Calculated properties

## cubic Sc3AlO (Pm-3m)
r²SCAN-L results
density of electronic states g(E) within roughly 0.2 eV on either side of the Fermi level: 0.685 states/eV per atom

## CaZn4Se5 (I-4m2)
r²SCAN results
orientationally averaged effective hole mass (harmonic average): 0.744 m₀

## trigonal WVC2 (P31m)
MS0 results
formation energy from the elements: 0.2 eV/atom

## tetragonal HfSiO4 (I4_1md)
PET-OMAD-S (machine-learned potential) results
atomic volume: 10 Å^3/atom
measured: HfSiO4 (I41/amd): volume = 10.73 Å³/atom (diffraction)

## Ba2CdB2O6 (C2/m)
HISS results
atomic volume: 14 Å^3/atom

## trigonal CaLa2Te3 (P-3m1), strained +5.4% in shear between [0001] and [1-100]
r²SCAN+SOC results
density of electronic states g(E) within roughly 0.2 eV on either side of the Fermi level: 0.443 states/eV per atom
strain energy per atom: 13.04 meV per atom
tangential stress: 2.326 GPa

## trigonal VMoSSe3 (P3m1)
optB88-vdW results
density of electronic states g(E) within roughly 0.2 eV on either side of the Fermi level: 0.220 states/eV per atom
spin polarisation of the electronic states near the Fermi level: -32.60 %
largest on-site spin moment: 0.872 μB

## cubic Gd3GaC (Pm-3m)
HSE results
atomic volume: 24 Å^3/atom

## zinc-blende Si0.5Ge0.5 (F-43m), strained +1.2% in shear between [001] and [110]
GGA-PBEsol results
calculated bandgap energy: 0.4 eV
measured: Si0.5Ge0.5 (alloy, amorphous): optical gap = 1.45 eV (film, hydrogenated a-Si,Ge:H, about 50 at.% Ge, glow discharge, Tauc plot)

## Sr2PtCo3 (R-3m)
GGA-PBEsol results
density of electronic states g(E) within roughly 0.2 eV on either side of the Fermi level: 1.218 states/eV per atom
spin polarisation of the electronic states near the Fermi level: -59.19 %
Voigt–Reuss–Hill shear modulus: 34.85 GPa
Young's modulus (Voigt–Reuss–Hill average): 93.10 GPa
elastic tensor component C11: 146.2 GPa
elastic tensor component C12: 79.34 GPa

## tetragonal Ti2ZrN3 (I4/mmm), in the Ti2NbN3 lattice
SOGGA results
density of electronic states g(E) within roughly 0.2 eV on either side of the Fermi level: 0.352 states/eV per atom

## Ta2VSi2 (P4/mbm)
PBEsol+DMFT results
highest long-lived on-site d-electron moment in the paramagnetic (PM) phase: 0.377 μB
largest instantaneous d-electron local moment: 1.867 μB
quasi-particle mass in units of the bare band mass: 1.222